With HSEsol, we obtain for rock-salt LaN a formation energy of -1.44 eV per atom. As measured, it has a formation enthalpy of -72 kcal/mol, or -1.56 eV/atom (NaCl type).

Calculations on fcc Cs with optB86b-vdW yield a volume of 105.7 Å³ per atom. As measured, Cs (Im-3m) has a volume of 111.66 Å³/atom (78 K, diffraction).

Calculations on cubic K2Te [Fm-3m] with r²SCAN+D4 yield a formation energy of -1.20 eV per atom.

With LDA, we obtain for hambergite (Be2(BO3)(OH)) a static dielectric constant of 4.9.

Calculations on CuMnO2 [C2/m] with r²SCAN0 yield a bulk modulus of 138 GPa. In the lab, it shows a bulk modulus of 116 GPa (monoclinic distorted delafossite, powder, synchrotron XRD in diamond anvil cell).

Calculations on monoclinic AgAuTe4 [P2/c] with revPBE+D3, Reuss's bound, as under hydrostatic pressure yield a bulk modulus of 29 GPa. Experimentally, it has a bulk modulus of 41.1 GPa (low-pressure monoclinic P2/c, single crystal, 300 K, high-pressure XRD).

Calculations on ω-WB2 with r²SCANh yield a volume of 9.1 Å³ per atom. When it is measured, the volume is 8.91 Å³/atom (diffraction).

Calculations on half-Heusler TiNiSn [F-43m] with r²SCAN+D4 yield a computed least direct gap of 1.38 eV.